Calculated properties

Compound; Symmetry; System; Theory; Remark; Result; measured
MgMnSi; P4/nmm, No. 129; +1.2% uniaxial strain along [001]; r2SCAN; -; "density of states within about 0.2 eV of the Fermi energy 0.515 states/eV per atom; spin polarization near EF -24.03 %; maximum site-projected spin moment 2.636 μB"; -
Zr2TiPtSe8; P2/m; at 2 GPa; r²SCAN+D3(BJ); -; "a-axis length 6.218 Å; unit-cell parameter b 3.681 Å; cell parameter along the c axis 11.74 Å; D_calc 6.534 g/cm3; average nearest-neighbor distance 2.569 Å; minimum first-shell distance around Zr 2.628 Å"; -
Sn3SSe5; Cm; -; rev-vdW-DF2; doubtful; hole effective mass (harmonic mean over directions) 0.630 m0; -
TaSn2; P6422, No. 181; -; PET-OMAD-S (machine-learned potential); -; volume per atom 20.1 Å³/atom; TaSn2 (Fddd): volume 22.04 Å³/atom (diffraction)
KHf2PbSe6; C2/c, No. 15; -; PBEsol; -; volume per atom 28.0 Å³/atom; -
RbCuMnTe2; I-4m2, No. 119; -2.4% uniaxial strain along [001]; PBEsol+DMFT; -; calculated E_gap 1.72 eV; -
FePt2Pd; Pmmm; -; rVV10; -; lowest optical phonon frequency at Γ (imaginary shown as negative) 73.85 cm-1; -
CsSiH; P21/m, No. 11; -; PBEsol; -; average distance from the Si site to its first coordination shell 1.556 Å; -